- Mg3MoN4 (space group Pmn21): PBEsol calculated minimum direct energy gap 3.147 eV
- Sb2S2Se (space group R-3m): rVV10 calculated minimum direct energy gap 0.285 eV [measured: Sb2S2Se (alloy, Pnma): band gap = 1.42 eV (film, optical transmission)]